When a neutral missing Ge atom (site 3 of 3) in triclinic SrGe₂O₅ in P1̄, no. 2 (48-atom cell) is calculated with DFT-r2SCAN, the mean outward shift of the defect site's first shell of neighbours is 0.016 Å and the largest shift of a host atom is 0.776 Å.
When tetragonal ordered Sn₀.₂₅Si₀.₇₅O₂ in P4̄m2, no. 115 is calculated with PBEsol+D3(BJ) (remark: doubtful: it includes the strain energy of another functional's geometry), the energy of mixing from SiO2 and SnO2 in the Fd-3m structure is 27.73 meV/atom.
We ran HISS on tetragonal Hf₂Pd₉Sn in P4/mmm, no. 123 and found that its density of states within about 0.4 eV of the Fermi level is 0.129 states/eV per atom.
We ran DFT-r2SCAN on orthorhombic TaRuNiPt in Pmmm, no. 47 and found that its density of states within about 0.4 eV of the Fermi level is 0.647 states/eV per atom.
When S substituting for O (next to 4 Lu) in Lu2Ir2O7 in Fd-3m (1 in 28) is calculated with r2SCAN+D3(BJ), the density of states within about 0.4 eV of the Fermi level is 0.406 states/eV per atom.
When the (311) surface of fcc Ir in Fm-3m (6.9 Å film) is calculated with DFT (LDA), the density of states within about 0.2 eV of the Fermi level is 1.300 states/eV per atom.
When orthorhombic MnGaB in Cmmm, no. 65 is calculated with PBEsol+DMFT, the theoretical band gap is 0.00 eV.
We ran PET-OMat-S+D3(BJ) (machine-learned potential) on HgIn2PbI3Cl in Cm and found that its formation energy is -0.78 eV/atom.
We ran DFT-HSE06 on N substituting for As (site 3 of 8) in In5Al3As8 in R3m (1 in 24) (remark: doubtful: it includes the strain energy of another functional's geometry) and found that its substitution energy is 1.60 eV.
When a neutral vanadium-on-W antisite in tetragonal VWCr₂ in P4/mmm, no. 123 (32-atom cell, from the pure elements) is calculated with DFT-HSE06 (remark: doubtful: it includes the strain energy of another functional's geometry), the formation energy is 0.03 eV.
We ran PET-OMat-S (machine-learned potential) on a neutral Cu-on-Se antisite (next to 1 Cu and 3 Ti) in CuTi4InSe8 in I-4m2 (28-atom cell, from the pure elements) and found that its formation energy is 3.78 eV.
We ran PET-OMAD-S (machine-learned potential) on Si on the In site in orthorhombic Hf₃InN in Cmcm, no. 63 (1 in 6) and found that its substitution energy is -1.05 eV.
We ran BEEF-vdW on the (110) cubic NbRhCoGa surface in F4̄3m, no. 216 (4.3 Å film) and found that its density of states within about 0.2 eV of the Fermi level is 1.155 states/eV per atom and its largest spin moment on one atom is 0.000 μB.
We ran r2SCAN+rVV10 on a neutral missing S atom (site 2 of 8) in trigonal WMo₂SnS₈ in P3m1, no. 156 (36-atom cell) and found that its density of states within about 0.4 eV of the Fermi level is 0.138 states/eV per atom.
We ran DFT-r2SCAN on a neutral native Sr interstitial in rhombohedral SrPdF₆ in R3̄, no. 148 (32-atom cell) and found that its theoretical widest gap near the Fermi level is 1.095 eV and its theoretical gap between filled and empty levels is 0.485 eV.
When a neutral missing Sb atom (site 4 of 4) in monoclinic InGa₄AlSb₆ in Cm, no. 8 (36-atom cell, from the pure elements) is calculated with DFT-PBEsol (remark: doubtful), the formation energy is 2.35 eV.
When Ni2SnSb in Pmmn is calculated with vdW-DF2, the density of states within about 0.4 eV of the Fermi level is 0.495 states/eV per atom.
We ran OFR2 on a neutral missing Ir atom (next to 8 Ir and 5 Si) in orthorhombic Ir₃CoSi₂ in Pmc2₁, no. 26 (24-atom cell, from the pure elements) (remark: doubtful: it includes the strain energy of another functional's geometry) and found that its formation energy is 1.01 eV.
When a neutral missing Mn atom (site 3 of 4) in tetragonal Mn₇InN₂ in P4/mmm, no. 123 (40-atom cell, from the pure elements) is calculated with MACE-MPA-0 (machine-learned potential), the formation energy is 1.36 eV.
We ran OFR2 on trigonal NbWSe₃Te in P3m1, no. 156 and found that its density of states within about 0.4 eV of the Fermi level is 0.491 states/eV per atom.
When hexagonal Zr₃NiLi₂Al₃ in P6̄2m, no. 189 is calculated with DFT-PBEsol, the volume is 16.6 Å³/atom.
When Ga on the In site in hexagonal Ni₃InSn₂ in P6/mmm, no. 191 (1 in 6) is calculated with DFT-r2SCAN, the lattice constant a is 5.249 Å, the lattice constant c is 4.239 Å, the mean distance from the doped site to its 6 nearest neighbours is 2.545 Å and the change in volume per atom is -0.842 %.
When the (001) tetragonal CoCu₂ surface in I4/mmm, no. 139 (5.5 Å film) is calculated with DFT-PBEsol, the work function is 4.82 eV.
We ran PET-OMat-S (machine-learned potential) on As on the Se site (site 1 of 2) in trigonal Mo₂VSe₂Te₄ in P3m1, no. 156 (1 in 8) (remark: doubtful: it includes the strain energy of another functional's geometry) and found that its substitution energy is 1.15 eV.
When cubic BeCd₃Se₄ in P4̄3m, no. 215 is calculated with DFT-HSE06, the theoretical band gap is 2.12 eV.
When a neutral Cd vacancy (site 1 of 4) in Cd7S5Se2 in I-4m2 (28-atom cell) is calculated with r2SCAN+D3(BJ), the net spin moment of the cell is 1.964 μB and the largest spin moment on one atom is 0.330 μB.
When the (110) vacancy-ordered double perovskite cesium hexachlorozirconate surface (14.6 Å film) is calculated with HSEsol, the theoretical smallest direct gap is 4.985 eV. In experiments on Cs2ZrCl6 (Fm-3m), the optical gap is 4.77 eV (nanostructure, UV-visible absorption onset).
When monoclinic SrY₂F₈ in C2/m, no. 12 is calculated with DD-PBE0, the onset of strong absorption (10 per μm) is 12.98 eV, the reflectance at 589 nm is 3.377 %, the refractive index at 589 nm is 1.450, the extinction coefficient at 589 nm is 0.000, the refractive index at 193 nm is 1.497 and the extinction coefficient at 193 nm is 0.000.
When trigonal CsKNaP in P3̄m1, no. 164 is calculated with DFT-HSE06, the theoretical band gap is 0.75 eV.
When the (001) tetragonal Hf₂Sn surface in I4/mmm, no. 139 (19.2 Å film) is calculated with PET-OMAD-S (machine-learned potential), the surface energy is 2.44 J/m2.
We ran DFT-r2SCAN on tetragonal molybdenum iron boride in P4/mbm, no. 127 and found that its density of states within about 0.4 eV of the Fermi level is 0.467 states/eV per atom, its spin polarisation near the Fermi level is 3.76 % and its largest spin moment on one atom is 2.228 μB.
When Ge on the Ga site (site 2 of 4) in trigonal InGa₂AsSb₂ in P3m1, no. 156 (1 in 12) is calculated with PET-OMAD-S (machine-learned potential), the substitution energy is 0.65 eV.